First-principles data

Formula	Symmetry	System	Functional	Remark	Highest optical phonon frequency at Γ [cm^-1]	lab value
Y₃InC (yttrium indium carbide)	Pm3̄m	biaxial ε_∥ = -2.4%, (110) plane	DFT (PBEsol)	without LO-TO splitting	378	-
ω-Ta	P6/mmm	-	rev-vdW-DF2	without LO-TO splitting	150	-
LaTaO₄ (lanthanum tantalum oxide)	P4̄m2	-	SevenNet-l3i5 (machine-learned potential)	without LO-TO splitting	631	LaTaO4 (P21/c): highest zone-centre phonon 832 cm⁻¹ (polycrystal, 97.5% dense, infrared reflectivity fit)
AlGa intermetallic	P4/mmm	-	rVV10	without LO-TO splitting	226	-
Ni₄Co₄CN	P4/mmm	-	MACE-MPA-0 (machine-learned potential)	without LO-TO splitting	586	-
NaZnAs (sodium zinc arsenide)	P4/nmm	biaxial ε_∥ = +1.5%, (001) plane	DFT (r2SCAN)	without LO-TO splitting	221	-
Al₂PSb	R3m	-	DFT (PBEsol)	without LO-TO splitting	418	-
SnSi₃ (tin silicide)	R3m	-	DFT-LDA	without LO-TO splitting	476	-
Fe₄Co₃Ni intermetallic	P4/mmm	-	MEAM (force field)	without LO-TO splitting	284	-
C15 MgZn2	Fd-3m	-	DFT (r2SCAN)	without LO-TO splitting	278	-
WMo2N3	C2/m	-	MACE-MPA-0 (machine-learned potential)	without LO-TO splitting	633	-
LaScO₃ (lanthanum scandium oxide)	P3m1	-	MACE-MPA-0 (machine-learned potential)	without LO-TO splitting	560	-
InGaTe2	R3m	-	PBE+D3(BJ)	without LO-TO splitting	240	-
LuTaO₄ (lutetium tantalum oxide)	P4̄m2	-	SevenNet-l3i5 (machine-learned potential)	without LO-TO splitting	676	-
GeSi₃	P3m1	-	PW91	without LO-TO splitting	479	Si0.75Ge0.25 (diamond-type random alloy, Fd-3m): highest zone-centre phonon 502 cm⁻¹ (film, 300 K, Raman scattering)
La₂CoZrO₆ (lanthanum cobalt zirconium oxide)	Fm3̄m	-	MACE-MPA-0 (machine-learned potential)	not the ground state; without LO-TO splitting	702	-
WMoS₃Se	P3m1	biaxial ε_∥ = -3%, (0001) plane	PBE+D3(BJ)	without LO-TO splitting	474	-
BAlP₂	P4̄m2	sheared by +3% between the [110] and [001] axes	DFT (PBEsol)	without LO-TO splitting	669	-
PbZrO₃ (lead zirconium oxide)	Pm3̄m	in the PbTiO₃ lattice	DFT (PBEsol)	without LO-TO splitting	805	-
NbC (niobium carbide)	Fm3̄m	in the ZrC lattice	DFT (PBE)	without LO-TO splitting	348	unstrained NbC (Fm-3m): zone-centre TO phonon 17 THz (zone-centre optical mode, TO and LO not distinguished)
InS (indium sulfide)	P6₃/mmc	-	DFT-LDA	without LO-TO splitting	302	InS (Pnnm): highest zone-centre phonon 317.6 cm⁻¹ (single crystal, 300 K, Raman scattering)
wurtzite ZnS	P6₃mc	-	DFT (PBE)	without LO-TO splitting	322	ZnS (F-43m): highest zone-centre phonon 277.5 cm⁻¹ (16 K, Raman scattering)
Ba₂HfMnO₆ (barium hafnium manganese oxide)	P4/mmm	-	PET-OMat-S (machine-learned potential)	not the ground state; without LO-TO splitting	632	-
Cs2PtGe2	P-3m1	-	DFT (PBEsol)	without LO-TO splitting	395	-
CoAl₃ intermetallic	Pm3̄m	[111] axis strained uniaxially by +1.2%	DFT (PBEsol)	without LO-TO splitting	415	-
alpha-GeTe	R3m	biaxial ε_∥ = -1.6%, (112̄0) plane	DFT (PBEsol)	without LO-TO splitting	116	unstrained GeTe (rhombohedral, R3m): highest zone-centre phonon 122 cm⁻¹ (A1 mode, Raman)
wurtzite InSb	P63mc	-	DFT (r2SCAN)	without LO-TO splitting	175	InSb (zinc blende, F-43m): highest zone-centre phonon 180 cm⁻¹ (Raman spectroscopy)
L10 TiGa	-	[001] axis strained uniaxially by +2.4%	DFT (PBE)	without LO-TO splitting	247	-
MgZnO₂ (magnesium zinc oxide)	R3m	biaxial ε_∥ = +0.5%, (0001) plane	rigid-ion Morse (force field)	without LO-TO splitting	643	-
K₂Al₂SSe₃	P3m1	-	PET-OMAD-S+D3(BJ) (machine-learned potential)	without LO-TO splitting	638	-
2H delafossite AgCoO₂	-	biaxial ε_∥ = +1.5%, (0001) plane	SevenNet-0 (machine-learned potential)	without LO-TO splitting	503	-
KLiH₂S₂	P4̄m2	at p = 12 GPa	PET-OMAD-S (machine-learned potential)	without LO-TO splitting	2398	-